Mg2CdZnO4 (P4/mmm, tetragonal) by LDA (VWN) → calculated minimum vertical band gap 2.243 eV
MgHgSe2 (P3m1, trigonal) by WC → calculated minimum vertical band gap 0.417 eV
BN (Fmm2, orthorhombic) by GFN1-xTB (tight binding) → calculated minimum vertical band gap 3.853 eV [observed: BN (hexagonal (h-BN), P63/mmc): smallest direct gap 6.4 eV (film, 300 K, photocurrent spectroscopy)]
Hf2N2O (I4/mmm, tetragonal), under 4.5 GPa by GLLB-SC → calculated minimum vertical band gap 4.003 eV
Ge3Sb2S3Te3 (Cm, monoclinic), (100) in-plane biaxial strain of -1.5% by DFT-LDA → calculated minimum vertical band gap 0.527 eV
Ca2H2ClBr (P4mm, tetragonal), (001) in-plane biaxial strain of -2% by r²SCAN+D3(BJ) → calculated minimum vertical band gap 4.358 eV
Ge4S7Se (P3m1), +3% biaxial strain in the (0001) plane by HSE06 hybrid DFT → calculated minimum vertical band gap 1.334 eV
ScAlN2 (P4/mmm, tetragonal) by r²SCANh → calculated minimum vertical band gap 1.843 eV
GeSi2O6 (C2), +1% biaxial strain in the (001) plane by HSE06@PBE → calculated minimum vertical band gap 6.847 eV
MoSe2, 2D sheet by r2SCAN meta-GGA → calculated minimum vertical band gap 1.525 eV
Cd2SeTe (P3m1, trigonal), (0001) in-plane biaxial strain of +0.8% by HSE06@PBE → calculated minimum vertical band gap 0.838 eV
Te2MoO9 (P-3m1), at 6 GPa by HSE06@PBE → calculated minimum vertical band gap 2.766 eV
rock-salt SrO (Fm-3m), -1% uniaxial strain along [001] by HSE06@PBE → calculated minimum vertical band gap 5.065 eV [observed: unstrained SrO (NaCl type, Fm-3m): smallest direct gap 5.79 eV (single crystal, 2 K, direct gap at X point)]
high-temperature tetragonal NbPO5, P4/nmm before relaxation by HSE06 hybrid DFT → calculated minimum vertical band gap 5.237 eV
Cs2Au2Br3Cl3 (Fmm2) by PBE0@PBE → calculated minimum vertical band gap 1.984 eV
SrCa2MgGe2 (Pmn2_1, orthorhombic) by PBE0 (remark: doubtful: the step to a band edge, which was taken from another method's bands, may not hold here) → calculated minimum vertical band gap 1.025 eV